L12 Pt₃Y, +1% biaxial strain in the (001) plane
functional: r²SCAN
frequency of the lowest Γ-point optical mode (negative values denote imaginary frequencies): 110.4 cm-1

Al₃CuCo (space group P3m1, no. 156)
functional: GGA-PBEsol
frequency of the lowest Γ-point optical mode (negative values denote imaginary frequencies): 182.8 cm-1
ab-plane electron-phonon resistivity at 300 K: 5.764 μΩ cm
ρ_c (phonon-limited, 300 K): 9.331 μΩ cm
electron-phonon coupling parameter: 0.134
electron mean free path (EMFP) at 300 K: 25.25 nm

zircon-type YPO₄
functional: GGA-PBE
cell volume per atom: 12.2 Å^3/atom
measured: volume = 11.94 Å³/atom (diffraction)

zinc-blende ZnSe (space group F4̄3m, no. 216)
functional: SCAN
cell volume per atom: 22.5 Å^3/atom
measured: volume = 22.55 Å³/atom (diffraction)